Within PBE, KBa2CuO3 (space group P4/mmm) is found to have a volume of 20.8 Å³ per atom.
LuNaF₄ (space group P1) (ion: Na, by: vacancy, directions: 1) was studied in r²SCAN (on a learned potential's structures, which DFT didn't relax again where its forces were small, with any size correction from that potential's own relaxations), where its migration barrier for Na by vacancies equals 0.08 eV.
ilmenite-type VMnO₃ (space group P1̄) was studied in r2SCAN, where its volume equals 10.4 Å³ per atom.
Within HSE06, LiI (space group Fm3̄m) is found to have an energy of formation of -1.33 eV per atom. When LiI (Fm-3m) is measured, the formation enthalpy is -271.1 kJ/mol (NaCl type, 298 K).
CoCs₂Br₄ (space group Pnma) was studied in r²SCAN+U+rVV10, where its volume equals 36.8 Å³ per atom.
CoWP (space group P6̄2m) was studied in r2SCAN, where its volume equals 12.0 Å³ per atom.
Within r²SCAN+U, Ba2La2Mn4O11 (space group Pmmm) is found to have a density of 6.45 g/cm³, an energy above competing phases of 10 meV/atom and a states at Fermi level of 0.01 per eV per atom.
Within r2SCAN, Mg₂CaSbAs (space group P3m1) is found to have an energy of formation of -0.99 eV per atom.
NaFe(AsO4)F (space group C2/c) was studied in r²SCAN+U, where its net moment equals 0.00 μB per atom.
Within r2SCAN, ordered Na₀.₈₇₅Li₀.₁₂₅ (space group Pm3̄) is found to have a density of 0.97 g/cm³, an energy above competing phases of 35 meV/atom, a cohesive energy of 1.10 eV/atom and a states at Fermi level of 0.44 per eV per atom.
Within r²SCAN+rVV10, BaK₂Rb₂As₂ (space group Pnma) is found to have a density of 3.07 g/cm³, an energy above competing phases of 41 meV/atom, a cohesive energy of 2.34 eV/atom and a states at Fermi level of 0.06 per eV per atom.
Within r2SCAN, Rh₄LiSbAs₂ (space group P4/mmm) is found to have a net moment of 0.00 μB per atom.
Ba₃Ag₂O₆ (space group I4/mmm) was studied in r2SCAN, where its energy of formation equals -1.65 eV per atom.
Within r2SCAN, CaB2C6 (space group Cmmm) is found to have a net moment of 0.00 μB per atom.
K2AgSbS4 (space group I-4) was studied in r2SCAN, where its energy of formation equals -0.77 eV per atom.
Within r²SCANh, V₃Fe₂Li₃O₈ (space group P1̄) is found to have a band gap by r2SCANh of 1.22 eV and an excess of the least direct gap over the band gap by r2SCANh of 0.00 eV.
Within HSE06, MnLi₂OS (space group Imma) is found to have a computed least direct gap of 2.79 eV.
VFeCoO₅ (space group P1̄) was studied in r²SCAN+U, where its net moment equals 0.38 μB per atom.
Within PBE, CuMn₃C (space group Pm3̄m) is found to have a volume of 11.6 Å³ per atom.
Within r2SCAN, CoScSi (space group P4/nmm) is found to have an energy of formation of -0.74 eV per atom.
coesite-type BeF₂ (space group C2/c) was studied in HSE06, where its computed least direct gap equals 10.89 eV, its density equals 2.50 g/cm³ and its energy above competing phases equals 14 meV/atom. In the lab, BeF2 (amorphous) shows a density of 1.986 g/cm³ (298 K).
Within PBE, ZrCaN₂ (space group I4₁/amd) is found to have an energy of formation of -1.43 eV per atom.
Within r2SCAN, OsTl₅O₆ (space group C2/m) is found to have a largest atomic moment of 0.47 μB, a magnetisation of 0.05 T, a size of the spin polarisation at Fermi level of 95 % and a lead of parallel spins over the best other order of 15 meV per magnetic atom.
Within r2SCAN, Sr₃P₂S₈ (space group P3̄) is found to have a volume of 24.0 Å³ per atom.
NaCl-type KI was studied in r2SCAN, where its volume equals 44.6 Å³ per atom. When KI (Fm-3m) is measured, the volume is 44.09 Å³/atom (diffraction).
Within r2SCAN, Cu₂ScLiSb₂ (space group P3̄m1) is found to have a net moment of 0.00 μB per atom.
Within r²SCAN+U, MnLi₂KF₆ (space group R3̄) (remark: the magnetic order is undecided) is found to have a net moment of 0.40 μB per atom.
PbSO₃ (space group P2₁/m) was studied in HSE06, where its computed band gap equals 4.52 eV.
Within r2SCAN, AlPdZr (space group P6̄2m) is found to have a bulk modulus of 146 GPa.
Within r2SCAN, Zn₅Au₄Ir (space group P4/mmm) is found to have an energy of formation of -0.23 eV per atom.
Within r2SCAN, wurtzite-derived Zn₂SbN₃ is found to have an energy of formation of 0.02 eV per atom.
Within r²SCAN+U, NiBaF₆ (space group R3̄m) is found to have a density of 4.78 g/cm³ and an energy above competing phases of -99 meV/atom.